DFT results

According to r2SCAN meta-GGA, B<sub>2</sub>NP [R3m] has a lattice constant a of 2.908 Å, a lattice parameter c of 14.42 Å, a ρ of 3.143 g/cm3, an average nearest-neighbor distance of 1.691 Å and a shortest interatomic contact of 1.584 Å. At the DFT-LDA level, WMo2 [Cmmm] shows a lattice constant a of 4.407 Å, a b lattice parameter of 13.22 Å, a lattice parameter c of 3.114 Å, a ρ of 13.76 g/cm3, an average nearest-neighbor distance of 2.696 Å and a shortest interatomic contact of 2.696 Å. According to r2SCAN meta-GGA, BaCd<sub>2</sub>P<sub>2</sub> [P-3m1] has a lattice constant a of 4.426 Å and a lattice parameter c of 7.601 Å. As measured, BaCd2P2 (P-3m1) has a = 4.402 Å (powder, Guinier X-ray diffraction). According to DFT (PBEsol), substitutional Fe on the Co site (Fe<sub>Co</sub>) in Co<sub>2</sub>Hf [Fd-3m] (substitution level 1/16) has a lattice constant a of 6.787 Å, an average nearest-neighbor distance at the 6-coordinate dopant site of 2.387 Å and a relative change in mean atomic volume of 0.786 %. According to DFT (PBEsol), substitutional Cl on the Te site (Cl<sub>Te</sub>) in CdI2-type palladium ditelluride (biaxial ε<sub>∥</sub> = +0.8% on (0001), doping level 1/18) has a lattice constant a of 4.072 Å, a lattice parameter c of 5.006 Å and a relative change in mean atomic volume of 0.002 %. At the r²SCAN+rVV10 level, C [Fmmm] shows a lattice constant a of 2.456 Å, a b lattice parameter of 4.251 Å and a lattice parameter c of 6.759 Å. In the lab, C (Fmmm) shows a = 2.456, b = 4.254, c = 6.696 Å (diffraction, on the paper's own axes). At the DFT (PBEsol) level, Ba<sub>2</sub>ISb [P3m1] shows a lattice constant a of 5.083 Å and a lattice parameter c of 9.055 Å. According to DFT (PBEsol), substitutional As on the Si site (As<sub>Si</sub>) (site 7 of 8) in HfSi<sub>4</sub>Ti<sub>3</sub> [Pm] (As doping level: 12.5%) has a lattice constant a of 6.557 Å, a b lattice parameter of 3.678 Å, a lattice parameter c of 10.08 Å, an average nearest-neighbor distance at the 9-coordinate dopant site of 2.614 Å and a relative change in mean atomic volume of 0.759 %. According to DFT (PBE), substitutional O on the N site (O<sub>N</sub>) (site 1 of 6) in Ga<sub>5</sub>InN<sub>6</sub> [Cm] (substitution level 1/18) has a lattice constant a of 12.16 Å, a b lattice parameter of 3.273 Å, a lattice parameter c of 7.843 Å, an average nearest-neighbor distance at the 4-coordinate dopant site of 2.100 Å and a relative change in mean atomic volume of 0.837 %. At the r2SCAN meta-GGA level, substitutional Zn on the Ga site (Zn<sub>Ga</sub>) (site 2 of 2) in AlAs<sub>3</sub>Ga<sub>2</sub> [P6<sub>3</sub>mc] (substitution level 1/12) shows a lattice constant a of 3.988 Å, a lattice parameter c of 19.82 Å, an average nearest-neighbor distance at the 4-coordinate dopant site of 2.447 Å and a relative change in mean atomic volume of -0.204 %. At the DFT-LDA level, MnW<sub>3</sub> [R-3m] shows a lattice constant a of 8.626 Å, a lattice parameter c of 2.667 Å, a ρ of 17.58 g/cm3, an average nearest-neighbor distance of 2.644 Å and a shortest interatomic contact of 2.644 Å. At the DFT (PBEsol) level, SnSi2Ge3 [P3m1] shows a lattice constant a of 4.054 Å and a lattice parameter c of 9.980 Å. At the DFT (PBEsol) level, substitutional Co on the Ir site (Co<sub>Ir</sub>) in AgIrSi<sub>2</sub> [Pmn2<sub>1</sub>] (Co doping level: 12.5%) shows a lattice constant a of 3.530 Å, a b lattice parameter of 5.586 Å, a lattice parameter c of 6.063 Å, an average nearest-neighbor distance at the 10-coordinate dopant site of 2.606 Å and a relative change in mean atomic volume of -1.095 %. At the r²SCAN+D3(BJ) level, C<sub>2</sub>GeSi [P-6m2] shows a lattice constant a of 3.147 Å and a lattice parameter c of 7.001 Å. According to DFT (PBEsol), substitutional Ta on the Hf site (Ta<sub>Hf</sub>) in Hf<sub>2</sub>O<sub>8</sub>TiZr [P-42m] (substitution level 1/4) has a lattice constant a of 5.007 Å, a lattice parameter c of 5.048 Å, an average nearest-neighbor distance at the 8-coordinate dopant site of 2.155 Å and a relative change in mean atomic volume of -0.462 %. At the DFT (PBEsol) level, AuMg<sub>5</sub> [R32] shows a lattice constant a of 5.290 Å and a lattice parameter c of 14.69 Å. According to DFT (PBEsol), Ba<sub>3</sub>In<sub>2</sub>O<sub>6</sub> [I4/mmm] has a lattice constant a of 4.188 Å and a lattice parameter c of 21.42 Å. In experiments on Ba3In2O6 (I4/mmm), a = 4.187, c = 21.704 Å (diffraction). According to PBE+D3(BJ), 2H ε-gallium monoselenide has a lattice constant a of 3.780 Å, a lattice parameter c of 15.86 Å, a ρ of 5.030 g/cm3, an average nearest-neighbor distance of 2.467 Å and an average layer spacing d<sub>avg</sub> of 7.931 Å. As measured, it has a = 3.75, c = 15.9 Å (ε). As measured, GaSe (hexagonal, layered) has a density of 5.03 g/cm³. According to DFT (PBEsol), substitutional Ga on the Si site (Ga<sub>Si</sub>) (site 1 of 2) in Ge<sub>3</sub>N<sub>8</sub>Si<sub>3</sub> [C2] (substitution level 1/6) has a lattice constant a of 9.408 Å, a b lattice parameter of 6.733 Å, a lattice parameter c of 6.592 Å, an average nearest-neighbor distance at the 4-coordinate dopant site of 1.919 Å and a relative change in mean atomic volume of 2.063 %. According to DFT (PBE), substitutional Al on the Zn site (Al<sub>Zn</sub>) in BeSe<sub>2</sub>Zn [I-42d] (substitution level 1/8) has a lattice constant a of 5.514 Å, a lattice parameter c of 10.73 Å, an average nearest-neighbor distance at the 4-coordinate dopant site of 2.510 Å and a relative change in mean atomic volume of 0.682 %. According to PBE+D3(BJ), substitutional Al on the Cd site (Al<sub>Cd</sub>) in Br<sub>4</sub>CdHg [P-4m2] (biaxial ε<sub>∥</sub> = +2% on (001), doping level 1/4) has a lattice constant a of 4.257 Å, a lattice parameter c of 10.78 Å, an average nearest-neighbor distance at the 4-coordinate dopant site of 2.353 Å and a relative change in mean atomic volume of -2.429 %. According to DFT (PBEsol), Zn substituting for Mn in Mg3MnNi2 [Fd-3m] (1 in 4) has a lattice constant a of 11.35 Å, an average nearest-neighbor distance at the 6-coordinate dopant site of 2.454 Å and a relative change in mean atomic volume of 0.659 %. At the DFT (PBEsol) level, C<sub>5</sub>GeSi<sub>5</sub>Sn [Cm] shows a lattice constant a of 5.671 Å, a b lattice parameter of 9.972 Å and a lattice parameter c of 5.722 Å. According to r2SCAN meta-GGA, Pd substituting for Ag (next to 12 Ag) in Ag3Cu2In [P-6m2] (1 in 12) has a lattice constant a of 2.918 Å, a lattice parameter c of 13.28 Å, an average nearest-neighbor distance at the 12-coordinate dopant site of 2.900 Å and a relative change in mean atomic volume of -0.839 %.